How well do first-principles methods describe CoNb3S6 (P6322)?

Lattice constant a: experiment: 5.749 Å (powder neutron diffraction); 5.741 Å (single crystal, 1.5 K, single-crystal neutron diffraction) | calculated: r²SCAN 5.76 Å; GGA-PBEsol 5.682 Å
Lattice constant c: experiment: 11.902 Å (single crystal, 293 K, single-crystal X-ray diffraction); 11.886 Å (powder neutron diffraction); 11.86 Å (single crystal, single-crystal X-ray diffraction) | calculated: GGA-PBEsol 11.42 Å; r²SCAN 11.66 Å
Density: experiment: 5.14 g/cm³ (X-ray) | calculated: GGA-PBEsol 5.51 g/cm³; r²SCAN+rVV10 5.12 g/cm³; r²SCAN 5.04 g/cm³
Band gap: experiment: 0 eV (metallic, no gap) | calculated: RPBE 0.00 eV; r²SCAN 0.00 eV; GGA-PBE 0.00 eV; GGA-PBEsol 0.00 eV; HSE 0.00 eV; LAK 0.00 eV; WC 0.00 eV; r²SCAN+rVV10 0.00 eV; GFN1-xTB (tight binding) 0.00 eV; TPSS 0.00 eV; DFT-LDA 0.00 eV